Q: What does PBE give for NaLiNb2Se6 (R32) (at 6 GPa) (remark: doubtful)?
A: The electronic density of states near the Fermi level (within about 0.2 eV) is 0.187 states/eV per atom.

Task: estimate the SevenNet-0 (machine-learned potential) result for Sc2Al2C2Sn (R3m).
Answer: enthalpy of formation -0.15 eV atom⁻¹

Q: What does PBE give for ordered Hf$_{0.25}$Zr$_{0.75}$S$_2$ (P1)?
A: The cell volume per atom is 20.7 A^3/atom.

Task: estimate the r2SCAN+rVV10 result for TaSnTe4 (P2/m).
Answer: electronic density of states near the Fermi level (within about 0.2 eV) 0.395 states/eV per atom

Q: What does rev-vdW-DF2 give for GeBi$_4$Te$_7$ (P$\bar{3}$m1) (-1.5% [0001] uniaxial strain)?
A: The strain averaged over the two transverse directions is 0.395 %.

Task: estimate the MS2 result for ordered LiTa$_{0.5}$Nb$_{0.5}$O$_3$ (P4/m) (remark: doubtful: it includes the strain energy of another functional's geometry).
Answer: enthalpy of formation -2.56 eV atom⁻¹

Task: estimate the EAM (force field) result for ZrW$_2$Mo (P2/m).
Answer: cell volume per atom 17.0 A^3/atom

Task: estimate the PBE result for Ba$_2$YNbO$_6$ (Fm$\bar{3}$m) (-0.75% [111] uniaxial strain) (remark: without LO-TO splitting).
Answer: highest phonon wavenumber at q = 0 (without LO–TO splitting) 779 cm-1
In experiments on unstrained Ba2YNbO6 (Fm-3m), the highest zone-centre phonon is 806 cm⁻¹ (powder, Raman).

Q: What does PBE give for Ni$_{21}$Ga$_2$B$_6$ (Fm$\bar{3}$m)?
A: The cell volume per atom is 9.9 A^3/atom.

Q: What does LDA give for CaGa$_2$ (P6/mmm) (P$\bar{3}$m1 starting geometry)?
A: The cell volume per atom is 20.5 A^3/atom.

Task: estimate the PBE+D3(BJ) result for Sn$_2$MgO$_3$ (Cmm2) (remark: doubtful).
Answer: unit-cell edge length b 16.25 Å

Task: estimate the PET-OMAD-S (machine-learned potential) result for Ta$_5$WN$_6$ (R3) (at 6 GPa).
Answer: cell volume per atom 12.3 A^3/atom